DFT results

Formula	Space group	System	Method	Remark	Highest zone-center phonon [cm-1]	expt.
PdNiCo4Y6	I4/mmm	+1.2% axial strain in the [100] direction	PET-OMat-S (machine-learned potential)	without LO-TO splitting	194	-
OsCs2O2F4	C2/m	-1.2% axial strain in the [001] direction	DFT-r2SCAN	without LO-TO splitting	949	-
TaAs	I41md	+1% uniaxial strain along [001]	SOGGA11	without LO-TO splitting	241	unstrained TaAs (non-centrosymmetric body-centred tetragonal, I41md): highest zone-centre phonon = 260.9 cm⁻¹ (single crystal, 300 K, polarized Raman scattering)
ZnNiRuY2	Imm2	-	DFT-HSE06	without LO-TO splitting	205	-
BiInS3	C2/m	-	PET-OMAD-S+D3(BJ) (machine-learned potential)	without LO-TO splitting	309	-
Pb4SbBiO	I4mm	-	SevenNet-0 (machine-learned potential)	doubtful: it relaxed to a cell whose proportions differ from the given one's by over 8%; without LO-TO splitting	297	-
AlGa3SbAs3	Pmm2	-	DFT-r2SCAN	without LO-TO splitting	350	-
LiAuH2	R-3m	-3% uniaxial strain along [11-20], other dimensions held	DFT-HSE06	without LO-TO splitting	2040	-
CuNa2KO2	I4/mmm	-	DFT-PBEsol	without LO-TO splitting	627	-
InAl2BP4	Amm2	-	DFT-PBEsol	without LO-TO splitting	591	-
Cu4Si	I-42m	-	DFT-HSE06	without LO-TO splitting	414	-
cubic spinel V2MgO4	-	+1.6% [001] uniaxial strain, lateral dimensions fixed	DFT-r2SCAN	not the ground state; without LO-TO splitting	670	-
FeY3Sb	Pm-3m	-	DFT (LDA)	without LO-TO splitting	186	-
In2Ga3P3Bi2	R3m	-	DFT-r2SCAN	without LO-TO splitting	350	-
wurtzite magnesium telluride	-	(0001)-plane biaxial strain: +0.75%	PET-OMAD-S+D3(BJ) (machine-learned potential)	without LO-TO splitting	267	-
Ca4MgTe5	Immm	-1% biaxial strain in the (001) plane	DFT-r2SCAN	without LO-TO splitting	215	-
Ti2Ag	I4/mmm	+2% uniaxial strain along [100], other dimensions held	DFT-HSE06	without LO-TO splitting	303	-
Ni6CuNb	Cmmm	under 4 GPa	DFT-r2SCAN	without LO-TO splitting	287	-
In4NP2As	Amm2	-	GFN1-xTB (tight binding)	without LO-TO splitting	371	-
BiLi2Rb	R-3m	-	DFT-PBEsol	without LO-TO splitting	368	-
Al5InP6	R3	-	DFT-HSE06	without LO-TO splitting	448	-
RuCu	Pmma	-	DFT-PBEsol	without LO-TO splitting	272	-
ZnBa	Pm-3m	-	DFT-HSE06	without LO-TO splitting	98	-
KCsTe	F-43m	-	MACE-MPA-0+D3(BJ) (machine-learned potential)	without LO-TO splitting	81	-